DFT results

Task: estimate the r2SCAN result for Tb5As4S (space group I4/m).
Answer: E_form -1.96 eV per atom

Task: estimate the HSE06 result for PbHg2O4 (space group C2/m).
Answer: E_form -0.45 eV per atom

Q: What does r2SCAN+rVV10 give for MgIn2Te4 (space group I-4)?
A: The E_form is -0.61 eV per atom.

Task: estimate the HSE06+D3 result for CuC2NH5I (space group C2/c).
Answer: E_form -0.20 eV per atom

Task: estimate the r2SCAN result for In2AlN3 (space group P63mc).
Answer: E_form -0.50 eV per atom

Task: estimate the r2SCAN+rVV10 result for SrTa4O11 (space group P6322).
Answer: E_form -3.26 eV per atom

Q: What does r2SCAN+rVV10 give for ZnTeO4 (space group P2/c)?
A: The E_form is -1.32 eV per atom.

Q: What does r2SCAN give for Cd6GeO8 (space group Fm-3m)?
A: The E_form is -1.38 eV per atom.

Task: estimate the r2SCAN result for corundum-type Tl2O3.
Answer: E_form -0.76 eV per atom
As measured, Tl2O3 (Ia-3) has a formation enthalpy of -394.6 kJ/mol (298.15 K).

Q: What does r2SCAN+rVV10 give for Cd4ZnS5 (space group R3m)?
A: The E_form is -0.81 eV per atom.

Task: estimate the r2SCAN+rVV10 result for cristobalite-type BPO4.
Answer: E_form -2.51 eV per atom

Task: estimate the r2SCANh result for CaV3O8 (space group P21/m).
Answer: E_form -2.77 eV per atom

Q: What does r2SCAN give for PtSi (space group P213)?
A: The E_form is -0.45 eV per atom.
Experimentally, PtSi (Pnma) has a formation enthalpy of -120 kJ/mol (298.15 K).

Q: What does r2SCAN+rVV10 give for RbAl(SeO4)2 (space group P-3m1)?
A: The E_form is -1.48 eV per atom.

Task: estimate the r2SCAN result for Mn3Si (space group Fm-3m).
Answer: E_form -0.20 eV per atom
Experiment gives it a formation enthalpy of -0.295 eV/atom (298 K).

Task: estimate the r2SCAN result for LiMgNi2Ga2 (space group P-3m1).
Answer: E_form -0.34 eV per atom

Q: What does r2SCAN+rVV10 give for Pd2SbTe (space group P-6m2)?
A: The E_form is -0.40 eV per atom.

Task: estimate the r2SCAN result for LaV3O9 (space group P21/m).
Answer: E_form -2.84 eV per atom

Task: estimate the r2SCAN result for K2Pb2O3 (space group I213).
Answer: E_form -1.42 eV per atom

Task: estimate the r2SCAN+rVV10 result for Na2SbAs4P (space group I-4).
Answer: E_form -0.13 eV per atom

Q: What does r2SCAN+U give for Ni4SnGeO8 (space group Immm)?
A: The E_form is -1.46 eV per atom.

Task: estimate the r2SCAN result for NdZnIn (space group P63/mmc).
Answer: E_form -0.56 eV per atom

Task: estimate the r2SCAN result for GaSnO3 (space group P-31m).
Answer: E_form -1.73 eV per atom

Q: What does r2SCAN+U give for Li4CrCl6F (space group R3m)?
A: The E_form is -2.01 eV per atom.

Task: estimate the r2SCAN+U result for Li2FeSiO4 (space group Pmn21).
Answer: E_form -2.49 eV per atom

Task: estimate the r2SCAN result for LaTcSi (space group P4/nmm).
Answer: E_form -0.63 eV per atom

Q: What does r2SCAN+rVV10 give for LiZnPS4 (space group I-4)?
A: The E_form is -0.79 eV per atom.

Q: What does r2SCAN give for Sc4Sb3Te (space group Cmmm)?
A: The E_form is -1.19 eV per atom.

Task: estimate the r2SCAN result for Ti6CN2 (space group P42/mnm).
Answer: E_form -1.23 eV per atom

Q: What does r2SCAN+rVV10 give for Ba2Ni2Cu (space group R-3m)?
A: The E_form is 0.00 eV per atom.

Q: What does r2SCAN+rVV10 give for N2S3O (space group Cc)?
A: The E_form is 0.10 eV per atom.

Q: What does r2SCAN give for Au2ZrAl (space group Fm-3m)?
A: The E_form is -0.58 eV per atom.